Calculated properties

ordered GaTe0.5Se0.5 (P3m1, trigonal) by r2SCAN+rVV10 → hole effective mass mh* harmonically averaged over directions 0.236 m_0
SrAlB2O6 (R-3) by r2SCAN+rVV10 → electronic density of states near the Fermi level (within about 0.2 eV) 0.755 states/eV per atom
Mo3Pd (Pm-3n) by HSE06 → average volume per atom 15 Å^3/atom
ordered WVS0.5Te3.5 (P3m1, trigonal), under biaxial strain of +2% in the (0001) plane by PBEsol+DMFT → largest paramagnetic-state d-shell local moment at long times 0.823 Bohr magnetons, largest instantaneous d-shell moment m_inst 2.030 Bohr magnetons, quasiparticle mass enhancement 1.832
Ag10Mn (C2/m, monoclinic) by PBEsol → computed band-gap energy 0.0 eV
WPO4F (C2/c) by PET-OMat-S (machine-learned potential) → lowest q = 0 optical phonon frequency ν_opt (minus sign if imaginary) 51.32 cm⁻¹
TiSi2-type Ge2Ti, under uniaxial strain of +1% in the [100] direction by PBEsol → electronic density of states near the Fermi level (within about 0.2 eV) 0.355 states/eV per atom, ΔE vs. the undeformed cell 0.970 meV per atom, uniaxial stress (tension positive) 2.111 GPa
ordered Mg0.25Cd0.25Zn0.5O (I-4m2, tetragonal) by r2SCAN → average volume per atom 11 Å^3/atom
AlPt4Zn3 (I4/mmm, tetragonal) by optB86b-vdW → average volume per atom 14 Å^3/atom
ordered Ga0.5Al0.5Sb (P3m1, trigonal) by r2SCAN → hole effective mass mh* harmonically averaged over directions 0.142 m_0
Ti3MoMn4 (Fmmm) by PBEsol → electronic density of states near the Fermi level (within about 0.4 eV) 0.819 states/eV per atom, spin polarization ratio near the Fermi energy -16.37 %, largest local spin magnetic moment μ_spin 0.347 Bohr magnetons
CoHfSi (Pnma, orthorhombic) by optB88-vdW → electronic density of states near the Fermi level (within about 0.4 eV) 0.679 states/eV per atom
BeCd2Se2Te (P3m1) by MACE-MPA-0 (machine-learned potential) → E_f -0.5 eV/atom
Cd2Pb3SnS6 (P3m1) by PET-OMAD-S (machine-learned potential) → B0 61 GPa
Sc3GaAl4N8 (Cm) by r2SCAN+rVV10 → electron band mass 0.35 m_0
Fe2OY (Imma, orthorhombic) by PBEsol → net magnetization 0.2 μB/atom
Cl4Cs2O2U (C2/m, monoclinic), under biaxial strain of +2.25% in the (001) plane by PBEsol → ΔE vs. the undeformed cell 1.852 meV per atom, mean in-plane stress (negative in compression) 0.441 GPa
CTa3 (Cmcm, orthorhombic) by optB86b-vdW → computed band-gap energy 0.0 eV
Ge2Mn2Tm (I4/mmm, tetragonal) by PBEsol+U+SOC → electronic density of states near the Fermi level (within about 0.2 eV) 1.030 states/eV per atom, largest local spin magnetic moment μ_spin 2.074 Bohr magnetons, maximum absolute site-resolved orbital moment m_orb 2.156 Bohr magnetons; vs experiment: ordered moment = 6.63 μB (polycrystal, for Tm, 2 K, neutron powder diffraction)
AgCa2CuF2S2 (P-4m2, tetragonal) by PBEsol → E_f -2.0 eV/atom
Sb2Se2Te (R-3m, rhombohedral), [11-20] axis strained by +2%, remaining dimensions unchanged by MACE-MPA-0+D3(BJ) (machine-learned potential) → ΔE vs. the undeformed cell 2.329 meV per atom, uniaxial stress (tension positive) 1.309 GPa
Pd6AuCu (P4/mmm), +2.4% uniaxial strain along [001] by MN12-L → electronic density of states near the Fermi level (within about 0.2 eV) 0.943 states/eV per atom
In3Rh (Cmcm, orthorhombic), at 4 GPa by PET-MAD-S 1.6 (machine-learned potential) → average volume per atom 20 Å^3/atom
Fe6Ni4PdPt3 (P1, triclinic) by HSE06 → computed band-gap energy 0.0 eV